Computed values

1. CoFe (space group Cmmm): WC density of states within about 0.2 eV of the Fermi level 0.985 states/eV per atom, mean Fermi velocity 3.547 10⁵ m/s, spin polarisation near the Fermi level -61.58 %, largest spin moment on one atom 2.464 μB; vs expt.: Fe0.5Co0.5 (B2, Pm-3m): ordered moment = 3 μB (for Fe, ordered alloy, approximate value, polarised neutron diffraction)
2. rocksalt NbC: DFT-PBE density of states within about 0.2 eV of the Fermi level 0.362 states/eV per atom, mean Fermi velocity 8.097 10⁵ m/s
3. (010) RuVO4 surface (space group P21/c), 9.5 Å film: DFT (LDA) density of states within about 0.2 eV of the Fermi level 0.635 states/eV per atom
4. CuAl2, (101)-cut slab, about 10 Å thick, with Pt for the outermost Cu: DFT-PBEsol (remark: doubtful) density of states within about 0.2 eV of the Fermi level 0.368 states/eV per atom
5. HfCuGe (space group I4/mmm), (001) surface, 20.0 Å film: DFT-PBE density of states within about 0.2 eV of the Fermi level 0.379 states/eV per atom
6. GeO2, (001)-cut slab, about 9 Å thick, with Se for the outermost O: DFT-PBE density of states within about 0.2 eV of the Fermi level 0.362 states/eV per atom
7. (100) Cu2LaGe2 surface (space group I4/mmm), 8.4 Å film: DFT-PBEsol density of states within about 0.2 eV of the Fermi level 0.507 states/eV per atom
8. Co (space group Fm-3m): DFT (LDA) density of states within about 0.2 eV of the Fermi level 1.205 states/eV per atom, mean Fermi velocity 3.616 10⁵ m/s, spin polarisation near the Fermi level -73.92 %, largest spin moment on one atom 1.682 μB; vs expt.: Co (cubic close-packed (fcc), nanocrystalline, Fm-3m): ordered moment = 1.8 μB (film, 21.6 nm, for Co, 300 K, SQUID magnetometry)
9. β-brass (CuZn) (space group Pm-3m), (110) surface, 12.3 Å film: optB88-vdW density of states within about 0.2 eV of the Fermi level 0.280 states/eV per atom
10. Cu2STe (space group P4mm): PBE+D3(BJ) density of states within about 0.2 eV of the Fermi level 0.596 states/eV per atom, mean Fermi velocity 4.491 10⁵ m/s
11. (10-10) VSc2N3 surface (space group P-3m1), 5.2 Å film: RPBE density of states within about 0.2 eV of the Fermi level 0.507 states/eV per atom
12. TaSiC2 (space group R3m), (11-20) surface, 4.8 Å film: DFT-r2SCAN density of states within about 0.2 eV of the Fermi level 0.247 states/eV per atom
13. AlB2-type CaGa2 (space group P6/mmm), (11-20) surface, 10.8 Å film: DFT-r2SCAN density of states within about 0.2 eV of the Fermi level 0.735 states/eV per atom
14. (0001) Ag2Li surface (space group P-3m1), 20.5 Å film: DFT-PBE density of states within about 0.2 eV of the Fermi level 0.287 states/eV per atom
15. (100) FeNi surface (space group C2/m), 16.2 Å film: DFT-r2SCAN density of states within about 0.2 eV of the Fermi level 0.796 states/eV per atom, spin polarisation near the Fermi level -63.38 %, largest spin moment on one atom 3.049 μB
16. (11-20) NbZrN2 surface (space group P-6m2), 4.6 Å film: DFT-PBEsol density of states within about 0.2 eV of the Fermi level 0.768 states/eV per atom
17. (100) Pb2SnCGe2 surface (space group I-4m2), 8.3 Å film: rev-vdW-DF2 (remark: doubtful) density of states within about 0.2 eV of the Fermi level 0.294 states/eV per atom
18. (0001) Fe2O3 surface (space group R-3c), 8.8 Å film: DFT-PBEsol density of states within about 0.2 eV of the Fermi level 0.780 states/eV per atom, spin polarisation near the Fermi level -93.59 %, largest spin moment on one atom 3.422 μB
19. (10-10) Sn2CuAu surface (space group P-3m1), 3.7 Å film: optB88-vdW (remark: doubtful) density of states within about 0.2 eV of the Fermi level 0.532 states/eV per atom
20. CsCl-type HgLa (space group Pm-3m): DFT-r2SCAN density of states within about 0.2 eV of the Fermi level 1.358 states/eV per atom, mean Fermi velocity 3.189 10⁵ m/s
21. (001) Au2Mn surface (space group I4/mmm), 4.3 Å film: DFT-PBE density of states within about 0.2 eV of the Fermi level 0.417 states/eV per atom, spin polarisation near the Fermi level -23.68 %, largest spin moment on one atom 4.126 μB
22. Al, (10-10)-cut slab, about 7 Å thick, with Ag for the outermost Al: RPBE (remark: doubtful) density of states within about 0.2 eV of the Fermi level 0.406 states/eV per atom
23. (010) TiZrSi4 surface (space group Amm2), 3.6 Å film: revPBE density of states within about 0.2 eV of the Fermi level 0.966 states/eV per atom
24. Tl3Pb (space group P63/mmc), (0001) surface, 11.2 Å film: DFT (LDA) (remark: doubtful) density of states within about 0.2 eV of the Fermi level 0.489 states/eV per atom
25. (10-10) Al2Ru6Nb3Ti surface (space group P-3m1), 11.3 Å film: DFT-PBEsol density of states within about 0.2 eV of the Fermi level 0.579 states/eV per atom
26. C49 TiSi2 (space group Cmcm), (001) surface, 5.4 Å film: DFT (LDA) density of states within about 0.2 eV of the Fermi level 0.524 states/eV per atom
27. rock-salt ZrC (space group Fm-3m), (001) surface, 14.1 Å film: DFT-PBE density of states within about 0.2 eV of the Fermi level 0.135 states/eV per atom
28. PtIrSi2, (100)-cut slab, about 7 Å thick (on the ordered crystal's own axes), with Ru for the outermost Ir: DFT-r2SCAN density of states within about 0.2 eV of the Fermi level 0.501 states/eV per atom
29. Ra, (110)-cut slab, about 11 Å thick, with Ba for the outermost Ra: DFT (LDA) density of states within about 0.2 eV of the Fermi level 1.119 states/eV per atom
30. Co2SrGe2 (space group I4/mmm): DFT-PBEsol density of states within about 0.2 eV of the Fermi level 0.462 states/eV per atom
31. L12 TiCo3 (space group Pm-3m), (111) surface, 6.1 Å film: DFT-PBEsol (remark: doubtful) density of states within about 0.2 eV of the Fermi level 1.047 states/eV per atom, spin polarisation near the Fermi level -64.08 %
32. (110) CsCl-type AlNi surface, 8.2 Å film: DFT-PBE density of states within about 0.2 eV of the Fermi level 0.504 states/eV per atom